Calculated properties

formula & symmetry & case & method & remark & result & experiment \\
\hline
GeSiCSn & #31 & +2% axial strain in the [001] direction & MACE-MPA-0 (machine-learned potential) & - & energy relative to the unstrained cell 1.599 meV/atom; uniaxial stress, positive in tension 1.395 GPa & - \\
W3NbS5Se3 & P3m1 & - & optB88-vdW & doubtful: it includes the strain energy of another functional's geometry & formation energy -0.90 eV per atom & - \\
Hf-Ti compound HfTi & #221 & - & PET-OMAD-S (machine-learned potential) & - & energy relative to the C2 structure 104.0 meV/atom & - \\
BaPtIn & P-6m2 & - & PET-MAD-S 1.6 (machine-learned potential) & - & lowest optical phonon at the zone centre (negative if imaginary) 54.93 cm⁻¹ & - \\
SnGeGaSb3Te8 & #6 & +2.4% axial strain in the [010] direction & LDA & - & volume 28.9 Å³ per atom & - \\
zinc-blende SiGe & - & - & LDA & without LO-TO splitting & highest zone-center phonon 416 cm⁻¹ & Si0.5Ge0.5 (diamond-type random alloy, Fd-3m): highest zone-centre phonon 490 cm⁻¹ (film, 300 K, Raman scattering) \\
AuTlTe2 (gold thallium telluride) & #119 & - & PBEsol+D4 & - & lowest optical phonon at the zone centre (negative if imaginary) 43.79 cm⁻¹ & - \\
AlB2-type magnesium diboride & #191 & - & PET-OMAD-S (machine-learned potential) & - & lowest optical phonon at the zone centre (negative if imaginary) 325.2 cm⁻¹ & - \\
Nb2S5 (niobium sulfide) & #139 & under 7.5 GPa & PET-OMat-S (machine-learned potential) & doubtful: it relaxed to a cell whose proportions differ from the given one's by over 8% & volume 26.6 Å³ per atom & - \\
Al3SbAs2 & P3m1 & - & r2SCAN & - & electron effective mass 0.33 electron masses & - \\
Ag2Ga2SSe3 & #156 & - & PBE+D3(BJ) & - & density of states within about 0.2 eV of the Fermi level 0.265 states/eV per atom & - \\
HfGeSi2O8 & #44 & +1% biaxial strain parallel to (001) & GLLB-SC & - & electron effective mass 0.42 electron masses & - \\